Simulation summary

formula & symmetry & system & method & remark & result & lab value \\
\hline
In4GaAl3N8 & Cm & neutral Ga-on-Al antisite (site 1 of 3), 32-atom cell & HSE06 & - & calculated max. energy gap near E$_{F}$ 1.915 eV; calculated energy gap between occupied and unoccupied states 1.915 eV & - \\
InNbO4 & P2/c & Gd substituting for Nb, 1 in 4 & HSE06 & - & calculated max. energy gap near E$_{F}$ 3.687 eV; calculated energy gap between occupied and unoccupied states 0.233 eV; cell spin magnetic moment 5 μB; maximum local spin moment 6.811 μB & - \\
Cs$_{2}$IrOCl$_{5}$ & Cmcm & N dopant on an O site (N$_\text{O}$), 1 in every 4 substituted & r2SCAN & - & calculated max. energy gap near E$_{F}$ 0.895 eV; calculated energy gap between occupied and unoccupied states 0.651 eV & - \\
tetradymite-type Bi$_{2}$Se$_{2}$Te & - & O dopant on a Se site (O$_\text{Se}$), 1 in every 14 substituted & HSE06+D3(BJ) & - & calculated max. energy gap near E$_{F}$ 1.297 eV; calculated energy gap between occupied and unoccupied states 1.297 eV & undoped Bi2Se2Te (alloy, R-3m): band gap = 0.25 eV (ARPES at 10-80 K) \\
Ga$_{6}$N$_{3}$P$_{2}$As & C222 & Se dopant on a P site (Se$_\text{P}$), 1 in every 4 substituted & LDA & - & calculated max. energy gap near E$_{F}$ 0.356 eV; calculated energy gap between occupied and unoccupied states 0.000 eV & - \\
MgCu$_{2}$SiSe$_{4}$ & Pmn2$_{1}$ & W dopant on a Si site (W$_\text{Si}$), 1 in every 4 substituted & PBEsol & doubtful & calculated max. energy gap near E$_{F}$ 0.437 eV & - \\
ScIn$_{4}$GaN$_{6}$ (scandium indium gallium nitride) & Cm & C dopant on a N site (C$_\text{N}$) (site 5 of 6), 1 in every 18 substituted & DD-RSH-CAM & - & calculated max. energy gap near E$_{F}$ 1.645 eV; calculated energy gap between occupied and unoccupied states 1.645 eV; cell spin magnetic moment 1 μB; maximum local spin moment 0.554 μB & - \\
MnZnTi2O6 & R3 & Al substituting for Zn, 1 in 4 & HSEsol & - & calculated max. energy gap near E$_{F}$ 2.549 eV; calculated energy gap between occupied and unoccupied states 0.000 eV; maximum local spin moment 4.522 μB & - \\